We ran DFT (r2SCAN) on TiSb (F-43m) and found that its enthalpy of formation is 0.1 eV/atom. When TiSb (P63/mmc) is measured, the formation enthalpy is -0.6561 eV/atom (powder, 298 K, high-temperature direct synthesis calorimetry).
We ran DFT (PBEsol) on Nb₃AsP₂ (Cm) (Cm ordering, 25% unlike pairs) and found that its enthalpy of formation is -1.0 eV/atom.
We ran PET-OMat-S (machine-learned potential) on Fe₃Co₄Ni₂Sn₃ (P3̄m1) and found that its enthalpy of formation is 0.0 eV/atom.
We ran PET-OMAD-S (machine-learned potential) on Cd2Zn6S7Se (P3m1) and found that its enthalpy of formation is -0.7 eV/atom.
When Sn₂Si₄C₃Ge₃ (P3m1) is calculated with PET-OMAD-S (machine-learned potential), the enthalpy of formation is 0.4 eV/atom.
When Ti₂Ga₆C (Fm3̄m) is calculated with PET-OMat-S (machine-learned potential), the enthalpy of formation is 0.3 eV/atom.
We ran MACE-MPA-0 (machine-learned potential) on RbScTi₂O₆ (I4̄2m) and found that its enthalpy of formation is -2.9 eV/atom.
We ran rSCAN on AlSb (aluminum antimonide) (P6₃/mmc) (remark: doubtful: it includes the strain energy of another functional's geometry) and found that its enthalpy of formation is 0.0 eV/atom. Experimentally, AlSb (F-43m) has a formation enthalpy of -50.2 kJ/mol, or -0.26 eV/atom.
When WSnS₄ (P3̄m1) is calculated with PET-OMat-S (machine-learned potential) (remark: doubtful: it includes the strain energy of another functional's geometry), the enthalpy of formation is -0.3 eV/atom.
We ran SCAN on ordered Si₁.₅Ge₀.₅C (Cmc2₁) (remark: doubtful: it includes the strain energy of another functional's geometry) and found that its enthalpy of formation is 0.1 eV/atom.
We ran DFT (PBEsol) on In₆Sb₅Bi (P4̄m2) (remark: doubtful: it includes the strain energy of another functional's geometry) and found that its enthalpy of formation is 0.0 eV/atom.
We ran DFT (LDA) on Ca₂Cu₃O₄Cl₂ (I4/mmm) and found that its enthalpy of formation is -1.7 eV/atom.
When Y₂Ni₃PCl (R3m) is calculated with DFT (PBE), the enthalpy of formation is -0.6 eV/atom.
When InGaScAlO6 (R3) is calculated with WC, the enthalpy of formation is -2.6 eV/atom.
We ran AM05 on NbSiAs (P4/nmm) and found that its enthalpy of formation is -0.7 eV/atom.
When TaSbSe₅ (I4mm) is calculated with revTPSS (remark: doubtful: it includes the strain energy of another functional's geometry), the enthalpy of formation is 0.1 eV/atom.
When In2PtBi2 (C2/c) is calculated with DFT (PBE), the enthalpy of formation is -0.2 eV/atom.
When ordered NaGaS₀.₂₅Se₁.₇₅ (P3m1) is calculated with DFT (r2SCAN) (remark: doubtful: it includes the strain energy of another functional's geometry), the enthalpy of formation is -0.2 eV/atom.
We ran DFT (PBE) on Pb5C3Ge2 (P3m1) and found that its enthalpy of formation is 1.1 eV/atom.
We ran DFT (PBE) on HfZr3Si4 (Pmm2) and found that its enthalpy of formation is -0.5 eV/atom.
When LiAgCuSe₂ (C2/m) is calculated with DFT (PBE), the enthalpy of formation is -0.2 eV/atom.
We ran DFT (r2SCAN) on CsInTi₂O₆ (P4/mmm) (remark: doubtful: it includes the strain energy of another functional's geometry) and found that its enthalpy of formation is -2.4 eV/atom.
When Ta5VN3 (Cm) is calculated with MACE-MPA-0 (machine-learned potential), the enthalpy of formation is -0.9 eV/atom.
We ran DFT (PBEsol) on ZrTiO4 (C2) and found that its enthalpy of formation is -3.1 eV/atom. In the lab, ZrTiO4 (Pbcn) shows a formation enthalpy of -2024.1 kJ/mol (298 K).
We ran PBE+U on Ni3Al2O6 (Pnnm) and found that its enthalpy of formation is -2.0 eV/atom.
We ran rVV10 on SnBiSbSe₄ (R3m) and found that its enthalpy of formation is -0.4 eV/atom.
We ran DFT (PBEsol) on La₂ScGaO₆ (P4/mmm) (remark: doubtful: it includes the strain energy of another functional's geometry) and found that its enthalpy of formation is -3.2 eV/atom.
We ran PBE+U on TlInV₄O₉ (C2/m) and found that its enthalpy of formation is -2.2 eV/atom.
We ran rSCAN on TaW₂CN₂ (P6̄m2) (remark: doubtful: it includes the strain energy of another functional's geometry) and found that its enthalpy of formation is -0.7 eV/atom.
When ordered W₀.₇₅Mo₀.₂₅S₂ (Imm2) is calculated with SCAN (remark: doubtful: it includes the strain energy of another functional's geometry), the enthalpy of formation is -0.9 eV/atom.
We ran DFT (LDA) on ordered Mg₀.₅Zn₀.₅O (Pmmn) and found that its enthalpy of formation is -2.2 eV/atom.
When Sr₂RuBiO₆ (Fm3̄m) is calculated with DFT (r2SCAN) (remark: not the ground state; doubtful: it includes the strain energy of another functional's geometry), the enthalpy of formation is -2.0 eV/atom.